DFT results

At the PET-OMat-S (machine-learned potential) level, tetragonal LiMn2Rh3 (P4/mmm) shows a cell volume per atom of 13.2 A^3/atom.
At the PET-OMat-S (machine-learned potential) level, trigonal Ni6PtGe4 (P3m1) shows a second-order elastic constant C44 of 25.62 GPa, a Hill-averaged Poisson ratio of 0.414, a longitudinal sound velocity vl (polycrystalline) of 4.501 km s⁻¹, a vt (polycrystal) of 1.722 km s⁻¹ and a Debye temperature from elastic constants of 244.6 K.
At the PBEsol+DMFT level, tetragonal Sr2CuMn3P4 (P-4m2) shows a highest long-lived on-site d-electron moment in the paramagnetic (PM) phase of 3.859 μB and a largest instantaneous d-electron local moment of 3.950 μB.
According to evGW@r2SCAN, orthorhombic ScAgSe2 (P212121) has a calculated energy band gap of 2.24 eV.
According to PBEsol, AcRuCoO6 (P-31m) (remark: doubtful) has a cell volume per atom of 12.9 A^3/atom.
At the LDA level, orthorhombic InAlPAs (Pmm2) (+1.5% uniaxial strain along [001]) shows a calculated energy band gap of 0.85 eV.
At the B1WC level, cubic AgBC4N4 (P-43m) shows a cell volume per atom of 18.6 A^3/atom.
At the TASK level, orthorhombic BaSr3O8 (Pmm2) (+3.38% shear strain between [001] and [100]) shows a median energy of optical transitions of 11.72 eV.
At the r2SCAN level, monoclinic Au2Cu3 (C2/m) shows a cell volume per atom of 14.1 A^3/atom.
According to r2SCAN+D3(BJ), C4H10 (P21/c) (-2.4% biaxial strain in the (001) plane) has a calculated energy band gap of 7.60 eV.
According to r2SCAN+rVV10, tetragonal CSe2 (P42/mnm) (at 6 GPa) has a unit-cell parameter a of 4.859 Å, a c-axis length of 5.465 Å, a ρ of 4.374 g/cm3, an average nearest-neighbor distance of 1.682 Å, a shortest center-to-vertex distance in the Se coordination polyhedron of 1.682 Å and a longest Se–X distance (X = first-shell neighbor) of 1.682 Å.
According to HSE06, monoclinic Ir2AuCu21 (P2/m) has a density of states N(E) averaged over approximately EF ± 0.4 eV of 0.319 states/eV per atom.
According to LDA, Cs2KRbMg2Cd2Sb4 (Fmm2) (-1.2% uniaxial strain along [100]) has a calculated energy band gap of 0.18 eV.
According to LDA, monoclinic Zr4Ti4CuAg3 (Cm) (+3% biaxial strain in the (010) plane, other dimensions held) has a density of states N(E) averaged over approximately EF ± 0.4 eV of 0.964 states/eV per atom.
At the PET-OMat-S (machine-learned potential) level, orthorhombic Nb3W (Immm) (remark: without LO-TO splitting) shows a highest Γ-point phonon frequency of 227 cm^-1.
At the rMS-RPBEl level, hexagonal VNiGa (P63/mmc) shows a cell volume per atom of 12.6 A^3/atom.
In the lab, BiNbO4 (P-1) shows an optical gap of 3.36 eV (at an unstated temperature, by diffuse reflectance, on a polycrystal). According to revTPSS, BiNbO4 (P-1) (-0.5% biaxial strain in the (010) plane) has a calculated Eg (direct) of 2.640 eV.
According to LDA, monoclinic Ge5Se7 (C2/m) (remark: doubtful) has a density of states N(E) averaged over approximately EF ± 0.4 eV of 0.324 states/eV per atom.
According to BEEF-vdW, PdPtNi2Si4 (P1) (P1 order with 67% unlike pairs) (remark: doubtful: it includes the strain energy of another functional's geometry) has a formation enthalpy of -0.47 eV per atom.
According to OFR2, tetragonal BaRu2SiP (I4mm) has a cell volume per atom of 19.6 A^3/atom.
At the r2SCAN+D3(BJ) level, C8H32N4O16P4 (I-4) (at 4 GPa) shows an electron band mass of 1.17 m_0.
At the LDA level, ZrRuCuAl (F-43m) shows a density of states N(E) averaged over approximately EF ± 0.2 eV of 0.594 states/eV per atom and a Fermi-surface average of vF of 4.361 10⁵ m/s.
According to TM, tetragonal HfTi4N5 (I4/mmm) has a density of states N(E) averaged over approximately EF ± 0.2 eV of 0.419 states/eV per atom.
At the r2SCAN+rVV10 level, Pt5S8Se2 (P-3m1) shows a calculated energy band gap of 0.70 eV.